Simulation summary

crystal & symmetry & case & theory & remark & result & measured \\
\hline
MoRu7 & P-6m2 & - & DFT (r2SCAN) & - & net moment 0.00 μB/atom & - \\
ThP2O7 & P-1 & - & HSEsol & - & energy of formation -2.98 eV/atom & - \\
NiV2O6 & C2/c & - & r²SCAN+U+rVV10 & - & volume 11.8 Å³/atom & NiV2O6 (P-1): volume = 10.88 Å³/atom (diffraction) \\
Co2MoO4(TeO3) & R3 & - & r²SCAN+U+rVV10 & - & volume 14.6 Å³/atom & - \\
(010) Ga7BN8 surface & Cm & - & DFT (r2SCAN) & - & surface energy 2.28 J/m2 & - \\
(0001) Sc5Ge3 surface & P63/mcm & - & DFT (r2SCAN) & - & adsorption energy of whole CH4 in r2SCAN -0.36 eV & - \\
Rh2BiSb & P21/m & (001) surface & DFT (r2SCAN) & on (001), nearest to Rh & barrier to splitting gaseous H2 in r2SCAN 0.03 eV & - \\
(20-1) Fe3Al8 surface & C2/c & - & DFT (r2SCAN) & - & work function 4.31 eV & - \\